First-principles data

[DFT-LDA] AlAsO4 [C2221], biaxially strained by -3% in the (001) plane: effective mass of electrons = 0.59 m0
[optB88-vdW] Mo2ZrO8 [P-3m1] (remark: doubtful: it relaxed to a cell whose proportions differ from the given one's by over 8%): average volume per atom = 14.8 Å^3/atom [experiment: Mo2ZrO8 (C2/c): volume = 13.00 Å³/atom (diffraction)]
[DFT (PBEsol)] Pb2SnSiP4 [I-4]: average volume per atom = 23.8 Å^3/atom
[DFT-LDA] AlInY3N5 [R3m], fixed Sc3InAlN5 cell: hole conductivity effective mass (directional harmonic mean) = 0.650 m0
[HSE06 hybrid DFT] Al5In2P6As [R3m]: strong-absorption onset (α = 10 μm⁻¹) = 3.515 eV, power reflection coefficient at 589 nm = 25.27 %, refractive index at 589 nm = 3.022, extinction coefficient at 589 nm = 0.000, refractive index at 193 nm = 1.939, extinction coefficient at 193 nm = 2.945
[optB88-vdW] C2H6Zn [P21/c] (remark: doubtful: it includes the strain energy of another functional's geometry): enthalpy of formation = -0.06 eV/atom
[PET-OMat-S (machine-learned potential)] Bi2WO6 [Aea2], -3% biaxial strain in the (001) plane: energy difference ΔE with respect to the unstrained lattice = 16.20 meV atom⁻¹, average of the two in-plane principal stresses (tension taken as positive) = -6.295 GPa
[DFT (PBEsol)] V5S4 [I4/m], biaxially strained by +2.4% in the (100) plane: average DOS within approximately ±0.2 eV of the Fermi level = 0.649 states/eV per atom, energy difference ΔE with respect to the unstrained lattice = 10.64 meV atom⁻¹, average of the two in-plane principal stresses (tension taken as positive) = 5.256 GPa